Simulation summary

According to GGA-PBE, hexagonal K3Sb has an a of 6.108 Å, a length of lattice vector c of 10.84 Å, a calculated density of 2.266 g/cc and an average nearest-neighbor distance of 3.558 Å. Measurements on it find a = 6.037, c = 10.717 Å (Na3As type) and a density of 2.35 g/cm³ (hexagonal, calculated from crystal structure). At the PBE+D3(BJ) level, MoS4Sn (P-6m2) shows an a of 3.367 Å, a length of lattice vector c of 11.88 Å, a calculated density of 4.884 g/cc and an average nearest-neighbor distance of 2.500 Å. According to GGA-PBEsol, Nb2TiVO8 (Cm) has an a of 12.25 Å, a cell parameter along the b axis of 3.900 Å, a length of lattice vector c of 6.575 Å, a calculated density of 4.558 g/cc, an average nearest-neighbor distance of 1.894 Å and an interaxial angle β in the conventional cell of 106.8 °. At the PBE+D3(BJ) level, TaWMo2S8 (P-6m2) shows an a of 3.189 Å, a length of lattice vector c of 24.06 Å, a calculated density of 6.372 g/cc and an average nearest-neighbor distance of 2.418 Å. According to PBE+U, EuLu2O4 (Pnma) has an a of 10.00 Å, a cell parameter along the b axis of 3.336 Å and a length of lattice vector c of 11.76 Å. As measured, it has a = 9.965 Å (powder X-ray diffraction, on the paper's own axes). At the GGA-PBEsol level, AgLiCuS2 (I-4m2) (at 2 GPa) shows an a of 3.601 Å, a length of lattice vector c of 11.68 Å, a calculated density of 5.320 g/cc, an average nearest-neighbor distance of 2.423 Å, a d_min(Li–first shell) of 2.289 Å and a maximum first-shell bond length around lithium of 2.546 Å. At the GGA-PBEsol level, Mn2Nb2ScTa (Imm2) (at 10 GPa) shows an a of 5.021 Å, a cell parameter along the b axis of 5.301 Å, a length of lattice vector c of 6.808 Å, a calculated density of 9.559 g/cc, an average nearest-neighbor distance of 2.586 Å and a d_min(Ta–first shell) of 2.757 Å. According to GGA-PBEsol, a sheet of HfSSe has an a of 3.649 Å, an average nearest-neighbor distance of 2.568 Å, a thickness between the outermost atoms of 3.010 Å, a d_min(S–first shell) of 2.523 Å and a maximum first-shell bond length around sulfur of 2.523 Å. At the GGA-PBEsol level, In5N2P3 (Imm2) shows an a of 3.883 Å, a cell parameter along the b axis of 19.80 Å, a length of lattice vector c of 5.423 Å, a calculated density of 5.536 g/cc, an average nearest-neighbor distance of 2.310 Å and a d_min(P–first shell) of 2.490 Å. At the GGA-PBEsol level, BaSrHf2O6 (Cmmm) (-0.75% uniaxial strain along [100]) shows an a of 8.148 Å, a cell parameter along the b axis of 8.260 Å, a length of lattice vector c of 4.157 Å, a calculated density of 8.048 g/cc, an average nearest-neighbor distance of 2.201 Å and a d_min(Ba–first shell) of 2.757 Å. According to GGA-PBE, Hf2CSi (R-3m) (-2% biaxial strain in the (0001) plane) has an a of 3.231 Å, a length of lattice vector c of 20.32 Å, a calculated density of 10.77 g/cc, an average nearest-neighbor distance of 2.400 Å, a d_min(Si–first shell) of 2.812 Å and a maximum first-shell bond length around silicon of 2.812 Å. At the GGA-PBEsol level, Cu7InO4 (C2/m) (-3% biaxial strain in the (100) plane) shows an a of 6.647 Å, a cell parameter along the b axis of 5.742 Å, a length of lattice vector c of 8.843 Å, a calculated density of 6.256 g/cc, an average nearest-neighbor distance of 1.879 Å and a d_min(O–first shell) of 1.820 Å.